Computed values

* β-caesium chloride(001) slab, 6.9 Å thick film: hybrid DFT (HSE06) conduction band minimum below the vacuum level 0.9 eV
* ordered Sn0.5Ge0.5(0001) slab in R-3m, No. 166, 7.1 Å thick hydrogen-passivated film: DFT (PBE) IP 4.6 eV
* norsethite BaMgC2O6(11-20) slab in R-3m, No. 166, 7.5 Å thick film: MACE-MPA-0 (machine-learned potential) E_surf 0.8 J/m^2
* AlB3N2P2(010) slab in Cm, No. 8, 6.1 Å thick film: PBE+D3 IP 5.0 eV
* MgCoGeO4 in Imma, Al substituting for Ge, 1 in 4: DFT (r2SCAN) (remark: doubtful) total spin moment per cell 0.003 μB, maximum spin magnetic moment on a single atom 2.558 μB
* Ge3STe2 in Cm, No. 8: SevenNet-0 (machine-learned potential) (remark: doubtful: it relaxed to a cell whose proportions differ from the given one's by over 8%) VRH shear modulus G 12.07 GPa, E_Hill 31.11 GPa, VRH Poisson's ratio 0.288, polycrystalline longitudinal elastic wave velocity v_l 2.825 km/s, polycrystalline shear wave velocity 1.540 km/s, θ_D from elastic constants 169.5 K
* Zr3CN in R-3, No. 148, point defect C_i^{×}, relative to the pure elements, supercell of 30 atoms: DFT (PBEsol) defect formation energy -1.5 eV
* Al4GeO8(001) slab in C2/m, No. 12, 15.1 Å thick film: DFT (PBEsol) mean nearest-neighbour (NN) spacing 1.790 Å, slab thickness d between the centres of the outermost atoms 14.35 Å, smallest interatomic separation 1.718 Å
* TaNbN in P3m1, (11-20) surface, 7.7 Å film: r2SCAN+SOC theoretical electronic band gap 0.0 eV
* LiNbO3-type lithium metatantalate(11-20) slab, 10.3 Å thick film: DFT (PBEsol) conduction band minimum below the vacuum level 3.4 eV
* FeB-type titanium monosilicide(100) slab in Pnma, No. 62, 16.1 Å thick film: CHGNet 0.3.0 (machine-learned potential) E_surf 1.6 J/m^2
* ordered PbS0.5Se0.5 in R-3m, No. 166: DFT (PBEsol) a-axis lattice constant 4.243 Å, c-axis length 41.57 Å, calculated density 8.075 g/cm3, mean nearest-neighbour (NN) spacing 2.990 Å, smallest interatomic separation 2.961 Å
* NbMoS2Se2 in P-6m2, No. 187, point defect Se_Mo^{×}, relative to the pure elements, supercell of 24 atoms: rev-vdW-DF2 defect formation energy 4.9 eV
* Ti2Cu in I4/mmm, No. 139, point defect Hf_Ti, 1 out of 18: DFT (r2SCAN) energy of substitution 0.1 eV
* wurtzite zinc(II) oxide(10-10) slab, 14.2 Å thick film: HSE06@PBE theoretical electronic band gap 2.4 eV [experimental value: bulk ZnO (adamantine, P63mc): band gap 3.3 eV (300 K)]
* monoclinic gallia(100) slab, 6.0 Å thick film: DFT (r2SCAN) conduction band minimum below the vacuum level 4.5 eV [experimental value: electron affinity 4 eV (single crystal, (100) face, photoemission spectroscopy)]